First-principles data

cubic perovskite potassium trifluoromanganate in Pm-3m, cubic was studied in r²SCAN+U, where its max. atomic moment equals 4.23 μB, its saturation magnetic polarisation Js equals 0.00 T and its energy advantage of parallel spin alignment over the best alternative arrangement equals -33 meV per magnetic atom. As measured, it has an ordered moment of 5.1 μB (perovskite, for Mn, neutron diffraction).

Ni2Co3Y in P6/mmm, hexagonal was studied in r²SCAN+rVV10, where its max. atomic moment equals 1.86 μB, its saturation magnetic polarisation Js equals 0.83 T, its abs((N_↑ − N_↓)/(N_↑ + N_↓)) at EF equals 70 % and its energy advantage of parallel spin alignment over the best alternative arrangement equals 42 meV per magnetic atom.

Within DFT (r2SCAN), K4Ag(CO3)2F2 in Cmce is found to have a max. atomic moment of 0.06 μB, a saturation magnetic polarisation Js of 0.03 T, an abs((N_↑ − N_↓)/(N_↑ + N_↓)) at EF of 94 % and an energy advantage of parallel spin alignment over the best alternative arrangement of 10 meV per magnetic atom.

Within DFT (r2SCAN), GdHfTa3C5 in Cm is found to have a max. atomic moment of 6.84 μB, a saturation magnetic polarisation Js of 0.00 T, an abs((N_↑ − N_↓)/(N_↑ + N_↓)) at EF of 0.0 % and an energy advantage of parallel spin alignment over the best alternative arrangement of -8 meV per magnetic atom.

Rh2O3(II)-type diiron trioxide in Pbcn, orthorhombic was studied in r²SCAN+U, where its max. atomic moment equals 3.90 μB, its saturation magnetic polarisation Js equals 0.00 T and its energy advantage of parallel spin alignment over the best alternative arrangement equals -215 meV per magnetic atom. In the lab, Fe2O3 (α, R-3c) shows an ordered moment of 4.9 μB (for Fe, 4.2 K). In the lab, Fe2O3 (γ, spinel, Fd-3m) shows a saturation magnetisation of 0.52 T (293 K).

Within r²SCAN+rVV10, barium manganese arsenide in I4/mmm, tetragonal is found to have a max. atomic moment of 3.90 μB, a saturation magnetic polarisation Js of 0.00 T and an energy advantage of parallel spin alignment over the best alternative arrangement of -451 meV per magnetic atom. Measurements on it find an ordered moment of 3.88 μB (for Mn, at 10 K, by neutron diffraction, on a powder).

EuZrB2O6 in P21/m, monoclinic was studied in DFT (r2SCAN) (remark: the magnetic order is undecided), where its max. atomic moment equals 6.75 μB, its saturation magnetic polarisation Js equals 0.72 T and its energy advantage of parallel spin alignment over the best alternative arrangement equals 0.0 meV per magnetic atom.

Within DFT (r2SCAN), CrZrB4 in Cmmm, orthorhombic is found to have a max. atomic moment of 1.30 μB, a saturation magnetic polarisation Js of 0.00 T, an abs((N_↑ − N_↓)/(N_↑ + N_↓)) at EF of 0.0 % and an energy advantage of parallel spin alignment over the best alternative arrangement of -27.1 meV per magnetic atom.

Within r²SCAN+U+rVV10, CoTeO4 in Pnc2 is found to have a max. atomic moment of 2.61 μB, a saturation magnetic polarisation Js of 0.00 T and an energy advantage of parallel spin alignment over the best alternative arrangement of -9 meV per magnetic atom.

Within r²SCAN+U, Mo2BaKO6 in I-4m2, tetragonal is found to have a max. atomic moment of 1.03 μB, a saturation magnetic polarisation Js of 0.00 T and an energy advantage of parallel spin alignment over the best alternative arrangement of -48.1 meV per magnetic atom.

europous carbonate in Pmmn, orthorhombic was studied in DFT (r2SCAN), where its max. atomic moment equals 6.80 μB, its saturation magnetic polarisation Js equals 1.42 T and its energy advantage of parallel spin alignment over the best alternative arrangement equals 2 meV per magnetic atom.

Mn9Li2O16 in P-4, tetragonal was studied in r²SCAN+U, where its max. atomic moment equals 3.96 μB, its saturation magnetic polarisation Js equals 0.69 T and its energy advantage of parallel spin alignment over the best alternative arrangement equals -9 meV per magnetic atom.

Within DFT (r2SCAN), Mo3S4 in P-1, triclinic is found to have a max. atomic moment of 0.29 μB, a saturation magnetic polarisation Js of 0.00 T, an abs((N_↑ − N_↓)/(N_↑ + N_↓)) at EF of 0.0 % and an energy advantage of parallel spin alignment over the best alternative arrangement of -2 meV per magnetic atom.

MnAgRbF6 in F-43m, cubic was studied in r²SCAN+U, where its max. atomic moment equals 2.63 μB, its saturation magnetic polarisation Js equals 0.00 T and its energy advantage of parallel spin alignment over the best alternative arrangement equals -3 meV per magnetic atom.

Bi3EuO4Cl3 in I4mm, tetragonal was studied in r²SCAN+rVV10 (remark: the magnetic order is undecided), where its max. atomic moment equals 6.47 μB, its saturation magnetic polarisation Js equals 0.38 T, its abs((N_↑ − N_↓)/(N_↑ + N_↓)) at EF equals 86 % and its energy advantage of parallel spin alignment over the best alternative arrangement equals 0.0 meV per magnetic atom.

Pt2NiCo in P4/mmm, tetragonal was studied in DFT (r2SCAN), where its max. atomic moment equals 2.22 μB, its saturation magnetic polarisation Js equals 0.83 T, its abs((N_↑ − N_↓)/(N_↑ + N_↓)) at EF equals 59 % and its energy advantage of parallel spin alignment over the best alternative arrangement equals 49 meV per magnetic atom.

Co4Se3S5 in R3 was studied in r²SCAN+rVV10, where its max. atomic moment equals 1.12 μB, its saturation magnetic polarisation Js equals 0.26 T, its abs((N_↑ − N_↓)/(N_↑ + N_↓)) at EF equals 100 % and its energy advantage of parallel spin alignment over the best alternative arrangement equals 116 meV per magnetic atom.

Co7Pt in P-6m2 was studied in DFT (r2SCAN), where its max. atomic moment equals 1.99 μB, its saturation magnetic polarisation Js equals 1.68 T, its abs((N_↑ − N_↓)/(N_↑ + N_↓)) at EF equals 64 % and its energy advantage of parallel spin alignment over the best alternative arrangement equals 150 meV per magnetic atom.

ZnIrF6 in R-3 was studied in DFT (r2SCAN), where its max. atomic moment equals 0.52 μB, its saturation magnetic polarisation Js equals 0.12 T and its energy advantage of parallel spin alignment over the best alternative arrangement equals 0.0 meV per magnetic atom.

Ni3TiZr5 in Fmmm, orthorhombic was studied in DFT (r2SCAN), where its max. atomic moment equals 0.27 μB, its saturation magnetic polarisation Js equals 0.02 T, its abs((N_↑ − N_↓)/(N_↑ + N_↓)) at EF equals 2 % and its energy advantage of parallel spin alignment over the best alternative arrangement equals 1 meV per magnetic atom.

Within r²SCAN+rVV10, BiCe4O4Cl in Cmmm, orthorhombic is found to have a max. atomic moment of 0.91 μB, a saturation magnetic polarisation Js of 0.22 T and an energy advantage of parallel spin alignment over the best alternative arrangement of 6 meV per magnetic atom.

Within DFT (r2SCAN), Ga2Os3Fe3 in P-4m2, tetragonal is found to have a max. atomic moment of 2.91 μB, a saturation magnetic polarisation Js of 1.03 T, an abs((N_↑ − N_↓)/(N_↑ + N_↓)) at EF of 23 % and an energy advantage of parallel spin alignment over the best alternative arrangement of 15 meV per magnetic atom.

Within r²SCAN+U, NiKCs2F6 in I4/mmm, tetragonal (remark: the magnetic order is undecided) is found to have a max. atomic moment of 0.90 μB, a saturation magnetic polarisation Js of 0.07 T and an energy advantage of parallel spin alignment over the best alternative arrangement of 0.0 meV per magnetic atom.

Within DFT (r2SCAN), CoOsNbO6 in P42nm is found to have a max. atomic moment of 2.40 μB and a saturation magnetic polarisation Js of 0.00 T.